LAK predicts that a (001)-oriented surface of Sc2AlN3 (Immm) (d_slab = 18.3 Å) has a conduction band minimum below the vacuum level of 2.49 eV.

PBE gives the neutral Si vacancy in ScInSi2O7 (C2) (supercell size: 33 atoms) a net spin magnetisation per cell of 4 μ_B and a largest single-site spin moment (m_max) of 0.719 μ_B.

PBE gives the neutral Ba vacancy in Ba2CaWO6 (I4/m) (supercell size: 40 atoms) a computed max. energy gap near EF of 2.919 eV and a computed energy of the lowest unoccupied state relative to the highest occupied state of 0.000 eV. In experiments on undoped Ba2CaWO6 (I4/m), the optical gap is 3.6 eV (at room temperature, from the onset of optical absorption).

PBE gives the neutral Tl vacancy in Pd5TlAs (P4/mmm) (supercell size: 28 atoms) a density of electronic states g(E) within roughly 0.4 eV on either side of the Fermi level of 0.341 states/eV per atom.

r2SCAN predicts that a (11-20)-oriented surface of RhCo (P-6m2) (d_slab = 7.9 Å) has a total magnetic moment per atom of 1.49 μB per atom.

PBEsol predicts that a (010)-oriented surface of Cd4S2SeTe (Cm) (d_slab = 6.4 Å) has an E_vac − E_VBM of 5.73 eV.

AM05 gives alpha-Si3N4 a computed max. energy gap near EF of 4.588 eV and a computed energy of the lowest unoccupied state relative to the highest occupied state of 4.588 eV. As measured, it has an optical gap of 5.6 eV (powder, diffuse reflectance edge).

PBE predicts that K2NaInP2 (C2/c) has a cell length a of 9.440 Å, a unit-cell edge length b of 15.04 Å and a lattice parameter c of 6.677 Å.

PET-MAD-S 1.6+D3(BJ) (machine-learned potential) gives chloromagnesite (MgCl2) a volume per atom of 22.1 A^3/atom. Experimentally, it has a volume of 21.88 Å³/atom (diffraction).

PBE predicts that a (110)-oriented surface of anatase TiO2 (d_slab = 5.3 Å) has a conduction band minimum below the vacuum level of 4.35 eV. Measurements on TiO2 (anatase, I41/amd) find an electron affinity of 3.9 eV.

PBE+D3(BJ) predicts that a (110)-oriented surface of zinc-blende HgSe (F-43m) (d_slab = 4.4 Å) has a conduction band minimum below the vacuum level of 4.27 eV.

LAK predicts that a (010)-oriented surface of MgCd2SeTe2 (Cm) (d_slab = 4.5 Å) (remark: doubtful: it includes the strain energy of another functional's geometry) has a surface energy per unit area of 0.29 J/m².

r2SCAN gives rock-salt SnSe (Fm-3m) a formation energy per atom of -0.41 eV/atom. In experiments on SnSe (Pnma), the formation enthalpy is -86.4 kJ/mol, or -0.448 eV/atom.

PET-OMat-S (machine-learned potential) predicts that a (010)-oriented surface of Sn2STe (Cm) (d_slab = 6.4 Å) has a surface energy per unit area of 0.32 J/m².

PBEsol predicts that a (001)-oriented surface of rock-salt HfC (d_slab = 11.6 Å) has a surface energy per unit area of 1.97 J/m². In experiments on HfC (phase not stated), the mean surface energy is 2.13 J/m² (1723 K, multiphase equilibrium).

PBEsol predicts that a (110)-oriented surface of HfSnS4 (Imma) (d_slab = 5.1 Å) has a conduction band minimum below the vacuum level of 4.91 eV.

HSE03 gives a (100)-oriented surface of YNbO4 (P21) (d_slab = 10.2 Å) a computed band gap Eg of 3.91 eV. When bulk YNbO4 (C2/c) is measured, the band gap is 4.4 eV (transmittance).

PBE gives N substituting for O (site 3 of 3) in GeSi2O6 (C2) (16.7% N) a cell length a of 8.849 Å, a unit-cell edge length b of 5.071 Å, a lattice parameter c of 5.605 Å, an average of the 2 shortest interatomic distances from the doping site of 1.780 Å and a ΔV/V (per-atom volumes) of 2.371 %.

PBE predicts that ilmenite-type LiTaO3 (R-3) has a conduction-band effective mass of 2.70 m_e.

PET-OMat-S (machine-learned potential) gives As incorporated on the C sublattice (site 2 of 6) in ZrSiC2 (P3m1) (1/24 substitution) a ΔE_sub of -0.06 eV.

PBE gives a (100)-oriented surface of NiAl5 (Cmmm) (d_slab = 7.8 Å) a computed band gap Eg of 0.00 eV.

HSE06 predicts that Sb incorporated on the Se sublattice in VSe2 (P-3m1) (+1.5% biaxial strain in the (0001) plane, 1/16 doping) has a largest single-site spin moment (m_max) of 1.602 μ_B.

PET-OMat-S (machine-learned potential) predicts that a neutral S-on-Se antisite (site 2 of 2) in Cd2SSe (R3m) (32-atom supercell, referenced to the pure elements) has a formation energy of -0.05 eV.

PBE+rVV10L predicts that a neutral C vacancy (next to 3 Si and 1 V) in VWSi2C4 (P3m1) (32-atom cell) has a density of electronic states g(E) within roughly 0.4 eV on either side of the Fermi level of 0.480 states/eV per atom.